{"formula": "ZnLaGeI", "sg": "R-3m, #166", "case": "under biaxial strain of +2.4% in the (0001) plane", "xc": "HSE06+D3", "computed Eg^dir [eV]": 1.234, "energy relative to the unstrained structure [meV atom⁻¹]": 10.02, "mean biaxial stress (tension positive) [GPa]": 2.227}
{"formula": "PdGeO3", "sg": "C2/m, #12", "xc": "HSE06", "computed Eg^dir [eV]": 2.772, "median optical transition energy [eV]": 8.481}
{"formula": "VNO2F6", "sg": "Cmmm, #65", "case": "P = 1 GPa", "xc": "rMS-RPBEl", "computed Eg^dir [eV]": 3.602}
{"formula": "Zn2HgMg2Se5", "sg": "I-4m2, #119", "xc": "HSEsol", "computed Eg^dir [eV]": 1.773}
{"formula": "InAl3PAs3", "sg": "Pmm2", "xc": "DD-RSH-CAM", "computed Eg^dir [eV]": 2.002}
{"formula": "MgLi2SiS4", "sg": "I-4, #82", "case": "under biaxial strain of -1% in the (001) plane", "xc": "PBEsol", "computed Eg^dir [eV]": 3.544}
{"formula": "GaAlSe2", "sg": "I4/mcm", "case": "+1.5% biaxial strain in the (001) plane", "xc": "LDA", "remark": "doubtful: the gap is so narrow that the bands may be crossed or inverted", "computed Eg^dir [eV]": 0.231}
{"formula": "SnCdK2Cl6", "sg": "R3, #146", "case": "at the lattice parameters of K2CdSnBr6", "xc": "GW (G0W0 from r2SCAN)", "computed Eg^dir [eV]": 4.714}
{"formula": "NbKO3", "sg": "Pm-3m, #221", "xc": "LAK", "computed Eg^dir [eV]": 2.602}
{"formula": "LaLi3Sb2", "sg": "P-3m1, #164", "xc": "revM06", "computed Eg^dir [eV]": 2.291}
{"formula": "PbCdSe2", "sg": "P3m1", "case": "at 6 GPa", "xc": "HSE06", "computed Eg^dir [eV]": 1.547, "hole effective mass (harmonic mean over directions) [m_0]": 0.737}
{"formula": "Al3P2As", "sg": "P3m1, #156", "xc": "B3PW91", "computed Eg^dir [eV]": 3.667}
{"formula": "Hg3Sc2Sb4", "sg": "P-43m, #215", "case": "+3.6% uniaxial deformation along [110], cell otherwise fixed", "xc": "HSE06", "computed Eg^dir [eV]": 1.016}
{"formula": "K4CuAgSbBi", "sg": "Cm, #8", "xc": "AM05", "computed Eg^dir [eV]": 1.162}
{"formula": "HgBa2Se2F2", "sg": "P-4m2, #115", "xc": "HSE06", "computed Eg^dir [eV]": 2.144}
{"formula": "ScLaMgO4", "sg": "Aem2, #39", "xc": "MS2", "computed Eg^dir [eV]": 3.879}
{"formula": "C8H18N2Te4", "sg": "C2/m, #12", "case": "P = 2 GPa", "xc": "r2SCAN+D3(BJ)", "computed Eg^dir [eV]": 0.624}
{"formula": "Al5N3PAs", "sg": "Imm2, #44", "case": "under biaxial strain of -0.5% in the (010) plane", "xc": "r2SCAN", "remark": "doubtful: the gap is so narrow that the bands may be crossed or inverted", "computed Eg^dir [eV]": 0.575}
{"formula": "VSc2PO8", "sg": "I-4m2, #119", "case": "P = 3 GPa", "xc": "vdW-DF3-opt2", "computed Eg^dir [eV]": 2.963, "observed": "ScV0.5P0.5O4 (alloy, I41/amd) at ambient pressure: band gap 3.46 eV (295 K, diffuse reflectance)"}
{"formula": "tetragonal TiCaO3", "case": "ε_[001] = -2.25%, uniaxial", "xc": "SCAN0", "computed Eg^dir [eV]": 4.914, "observed": "unstrained TiCaO3 (orthorhombic perovskite, Pnma): smallest direct gap 3.5 eV (Gamma-Gamma, approximate)"}
{"formula": "HfPbO3", "sg": "I4/m, #87", "case": "P = 5 GPa", "xc": "GW (G0W0 from r2SCAN)", "computed Eg^dir [eV]": 3.183, "observed": "HfPbO3 (perovskite, Pbam) at ambient pressure: band gap 3.4 eV (optical measurement)"}
{"formula": "C20H10N2", "sg": "P-1, #2", "case": "P = 4 GPa", "xc": "GW (G0W0 from HSE06)", "computed Eg^dir [eV]": 2.057}
{"formula": "Rb2NaP", "sg": "P63/mmc", "xc": "r2SCAN", "computed Eg^dir [eV]": 0.643}
{"formula": "SbNO", "sg": "I2_12_12_1, #24", "case": "ε_[001] = -4.5%, uniaxial", "xc": "HLE17", "computed Eg^dir [eV]": 2.017}
{"formula": "C12F8AuN5O3", "sg": "C2, #5", "xc": "CAM-B3LYP", "computed Eg^dir [eV]": 6.153}
{"formula": "CsAuS2O8", "sg": "P-1", "case": "on the lattice of RbAuS2O8", "xc": "evGW0@PBEsol", "computed Eg^dir [eV]": 5.231}
{"formula": "B2NSb", "case": "two-dimensional crystal, biaxial strain ε∥ = +2.25%", "xc": "PBE0@PBE", "computed Eg^dir [eV]": 1.655}
{"formula": "Pb4H6Cl10Si4", "sg": "P-1, #2", "case": "ε_[100] = -2.4%, uniaxial", "xc": "B3PW91", "computed Eg^dir [eV]": 3.378}
{"formula": "CaSiCl6", "sg": "Fm-3m, #225", "xc": "HSE06", "computed Eg^dir [eV]": 3.759}
{"formula": "Al2Ga3P4Sb", "sg": "Imm2, #44", "case": "under biaxial strain of +4.5% in the (001) plane, other dimensions fixed", "xc": "evGW0@PBEsol", "computed Eg^dir [eV]": 1.361}
{"formula": "C8H10", "sg": "P2_1/c, #14", "case": "P = 1 GPa", "xc": "revTPSS", "computed Eg^dir [eV]": 4.397}
{"formula": "Al3In5P4Sb4", "sg": "R3m, #160", "case": "under biaxial strain of +1.6% in the (0001) plane, other dimensions fixed", "xc": "HSE06", "computed Eg^dir [eV]": 0.163, "energy relative to the unstrained structure [meV atom⁻¹]": 6.075, "mean biaxial stress (tension positive) [GPa]": 2.103}